With r²SCAN+rVV10, we obtain for Co replacing Cu (Co_{Cu}) in chalcopyrite CuBS₂ (substitution level 1/8) (remark: doubtful: the run may have ended in a false, metastable or unconverged electronic or spin state) a computed maximum gap around the Fermi energy of 0.833 eV and a computed highest occupied to lowest unoccupied eigenvalue gap of 0.000 eV. Experimentally, CuBS2 (I-42d) has an optical gap of 3.61 eV (at an unstated temperature, by diffuse reflectance, on a powder).

With HSE, we obtain for Bi replacing S (Bi_{S}) in Rb₃KS₂ in No. 115 (substitution level 1/8) (remark: doubtful) a computed maximum gap around the Fermi energy of 0.893 eV.

Calculations on Sb replacing Se (Sb_{Se}) in chalcopyrite CuAlSe₂ (substitution level 1/16) with BEEF-vdW yield a computed maximum gap around the Fermi energy of 0.924 eV and a computed highest occupied to lowest unoccupied eigenvalue gap of 0.000 eV. Experimentally, undoped CuAlSe2 (I-42d) has a band gap of 2.6 eV.

With HSE, we obtain for a neutral As-on-Sc antisite in YScAs2O8 in I-4m2 (48-atom cell) a computed maximum gap around the Fermi energy of 5.720 eV and a computed highest occupied to lowest unoccupied eigenvalue gap of 5.720 eV.

Calculations on Ta substituting for W in K3HWOS4 in Pmn21 (1 in 4) with HSE yield a computed maximum gap around the Fermi energy of 2.762 eV, a computed highest occupied to lowest unoccupied eigenvalue gap of 0.645 eV, a net spin magnetisation per cell of 1 Bohr magnetons and a largest single-site spin moment (m_max) of 0.225 Bohr magnetons.

With HSE, we obtain for Ta substituting for Mo (site 1 of 2) in SrCaMo2O8 in I-4m2 (1 in 8) a computed maximum gap around the Fermi energy of 4.382 eV, a computed highest occupied to lowest unoccupied eigenvalue gap of 0.859 eV, a net spin magnetisation per cell of 1 Bohr magnetons and a largest single-site spin moment (m_max) of 0.255 Bohr magnetons.

Calculations on Pt substituting for Ag in CsRb2Ag3Bi2 in R-3m (1 in 12) with GGA-PBEsol yield a computed maximum gap around the Fermi energy of 0.594 eV and a computed highest occupied to lowest unoccupied eigenvalue gap of 0.000 eV.

Calculations on Ag replacing Cu (Ag_{Cu}) in Ca₃Mg₂Cu₂As₄ in No. 164 (substitution level 1/6) with r²SCAN yield a computed maximum gap around the Fermi energy of 0.528 eV and a computed highest occupied to lowest unoccupied eigenvalue gap of 0.528 eV.